Formula & Space group & Case & Theory & Remark & Result & expt. \\
\hline
tetragonal zircon BiVO4 & I41/amd & - & vdW-DF3-opt2 & - & bulk modulus B 119 GPa & BiVO4 (C2/c): bulk modulus 150 GPa \\
Cu$_{2}$ZnSiS$_{4}$ & Pmn2$_{1}$ & - & OFR2 & - & calculated E$_{gap}$ 1.5 eV & band gap 2.99 eV (wurtz-stannite, indirect, E perpendicular to c, extrapolated to 0 K) \\
β-GeS$_{2}$ & - & - & revPBE & it relaxed far from the starting structure & calculated E$_{gap}$ 2.3 eV & GeS2 (phase not stated): band gap 3.4 eV \\
CsGdHgSe$_{3}$ & Cmcm & on the r2SCAN+rVV10 structure & LC-ωPBE & - & calculated minimum direct band gap 6.88 eV & band gap 2.54 eV (orthorhombic, single crystal, (010) face) \\
α-KNO3 & Pnma & - & HSEsol & - & static dielectric constant ε$_{0}$ 5 & static permittivity 5 (niter) \\
CrF$_{3}$ & R$\bar{3}$c & - & PBE+U & - & a-axis lattice constant 5.068 Å; cell length c 13.403 Å & a = 4.986, c = 13.214 Å (time-of-flight neutron powder diffraction) \\
α-CuSCN & - & - & BLYP & - & enthalpy of formation 0.1 eV atom⁻¹ & - \\
TiOBr & Pmmn & - & r²SCAN & - & a-axis lattice constant 3.504 Å; b-axis length 3.772 Å; cell length c 8.800 Å & a = 3.487, b = 3.787, c = 8.529 Å (diffraction, on the paper's own axes) \\
BiCdO2Cl & P21/m & - & BEEF-vdW & - & volume per atom 21 Å3/atom & volume 18.65 Å³/atom (293 K, diffraction) \\
Heusler Pd$_{2}$HfGa & - & - & OFR2 & - & enthalpy of formation -0.7 eV atom⁻¹ & - \\
Ca3Al2Si3O12 & Ia-3d & - & HSE06 & - & isotropic shear modulus 107 GPa; E (polycrystalline average) 264 GPa; isotropic Poisson ratio ν 0.237; C11 318 GPa; C12 92.3 GPa; C13 92.3 GPa & shear modulus 108.9 GPa (grossular, garnet, single crystal, 298 K, 99 mol% grossular), Poisson's ratio 0.237 (grossular garnet, 300 K, isotropic average from elastic moduli), C11 322 GPa (295 K, Brillouin scattering), C12 92.2 GPa (grossular garnet, single crystal, 300 K) \\
B2 MgAg & - & - & SCAN & - & C33 97.9 GPa; C44 57.4 GPa; C66 57.4 GPa & C44 48 GPa (B2, single crystal, 298 K) \\